- monoclinic Hf4S7Se (space group Pm): PET-OMAD-S+D3(BJ) (machine-learned potential) (remark: without LO-TO splitting) highest-frequency Γ mode without LO–TO splitting 330 1/cm
- tetragonal Rb2CaH4 (space group I4/mmm), -2% equibiaxial strain in (110): PBEsol harmonic mean of the directional hole effective masses 1.282 m_e, strain energy 2.475 meV per atom, mean biaxial stress (tension positive) -0.912 GPa
- tetragonal Eu4Rh3Ga16 (space group P4/mmm): PBE+U unit-cell parameter a 6.262 Å, c-axis length 11.49 Å
- hexagonal LuCo3Ag2 (space group P6/mmm): PET-OMat-S (machine-learned potential) G_H 53.95 GPa, E_VRH 140.9 GPa, single-crystal elastic constant C11 204.2 GPa, single-crystal elastic constant C12 93.57 GPa, single-crystal elastic constant C13 65.89 GPa, single-crystal elastic constant C33 229.6 GPa
- monoclinic Ge2STe (space group Pm), (001)-plane biaxial strain: +1.6%, cell clamped out of plane: PBE softest optical mode frequency at q = 0 (negative if unstable) 61.93 1/cm
- cubic ReO3 (space group Pm-3m), started as R-3c: MACE-MPA-0 (machine-learned potential) V/N 13.6 Å³ per atom [experimental value: volume = 13.02 Å³/atom (diffraction)]
- tetragonal lead titanium oxide: PBEsol (remark: doubtful: it relaxed to a cell whose proportions differ from the given one's by over 8%) V/N 12.7 Å³ per atom [experimental value: volume = 12.66 Å³/atom (90 K, diffraction)]
- CsBr (space group Pm-3m), on the lattice of CsI: MS2 calculated energy gap 4.47 eV [experimental value: unstrained CsBr (CsCl type, Pm-3m): band gap = 7.3 eV (mostly low-temperature values)]
- C40 moly disilicide: PBE (remark: doubtful: the gap is so narrow that the bands may be crossed or inverted) calculated direct band gap 0.520 eV
- trigonal TiMoSe3Te (space group P3m1): PBE calculated energy gap 0.00 eV
- monoclinic ZnSnO3 (zinc tin trioxide) (space group P2/c), -3% equibiaxial strain in (001): MACE-MPA-0+D3(BJ) (machine-learned potential) (remark: without LO-TO splitting) highest-frequency Γ mode without LO–TO splitting 648 1/cm
- cubic TiWCo4 (space group F-43m): PBE V/N 12.1 Å³ per atom
- YScN2 (space group P3m1): MACE-MPA-0 (machine-learned potential) softest optical mode frequency at q = 0 (negative if unstable) 87.53 1/cm
- rhombohedral Ag2TaAsO6 (space group R-3): HSE06@PBE calculated energy gap 3.07 eV
- monoclinic Nb3AsP2 (space group Cm), Cm site ordering, fraction of unlike pairs = 25%: PBEsol formation energy -0.99 eV/atom
- rhombohedral TiHfCN (space group R3m): PBEsol DOS within ~0.2 eV of E_F 0.297 states/eV per atom, mean Fermi velocity ⟨v_F⟩ 6.706 10⁵ m/s